[PET-OMat-S (machine-learned potential)] Au2AgSb in P-6m2: bulk modulus = 84 GPa
[r²SCAN+D3(BJ)] SnWS3Se in P3m1, (0001)-plane biaxial strain: +1%: calculated band gap = 0.00 eV
[r²SCAN] high quartz (SiO2) (remark: doubtful: it includes the strain energy of another functional's geometry): formation energy = -3.05 eV per atom; vs experimental value: SiO2 (phase not stated): formation enthalpy -911 kJ/mol
[PBEsol+U] ZrTi3O8 in C222, +1.5% [010] uniaxial strain: electron effective mass = 0.75 electron masses
[PET-OMAD-S+D3(BJ) (machine-learned potential)] CuGaAsBr in I2_12_12_1, -0.75% [100] uniaxial strain: energy relative to the unstrained cell = 0.141 meV/atom, uniaxial stress, positive in tension = -0.274 GPa
[SevenNet-l3i5 (machine-learned potential)] PbGe5 in P2_1, (001)-plane biaxial strain: +1%: volume = 24.1 Å³ per atom
[MACE-MPA-0 (machine-learned potential)] Bi2TiFeO6 in Amm2, -4.5% biaxial strain in the (001) plane: volume = 15.1 Å³ per atom
[r²SCAN0] Mg2HfGeO6 in R3: calculated smallest direct gap = 7.295 eV
[PBEsol] Ta2PdS6, ultrathin sheet, isotropic in-plane strain of +1.5%: density of states within about 0.2 eV of the Fermi level = 0.146 states/eV per atom, energy relative to the unstrained cell = 4.809 meV/atom, mean in-plane stress, positive in tension = 1.628 N/m
[PBE+D3(BJ)] Janus SnSSe in P3m1, (0001)-plane biaxial strain: -1.2%: lowest optical phonon at the zone centre (negative if imaginary) = 142.9 cm⁻¹, mean electronic relative permittivity = 9.937
[PBE+D4] wurtzite AlN, (0001)-plane biaxial strain: +3.6% (remark: without LO-TO splitting): highest zone-center phonon = 701 cm⁻¹; vs experimental value: AlN (F-43m): highest zone-centre phonon 646 cm⁻¹ (film, infrared spectroscopic ellipsometry)
[PBEsol] CdMgCl4 in I-4: formation energy = -1.44 eV per atom
[GFN1-xTB (tight binding)] ZrSi3C2Ge2 in R3m, at p = 2.5 GPa: volume = 16.9 Å³ per atom
[SCAN] IrSbTe in Pca21 (remark: doubtful: it includes the strain energy of another functional's geometry): formation energy = -0.51 eV per atom
[PBEsol] Ba4BiSb in Cmmm: volume = 44.3 Å³ per atom
[HSE06] In2GaAlS6 in P-6m2: calculated smallest direct gap = 1.117 eV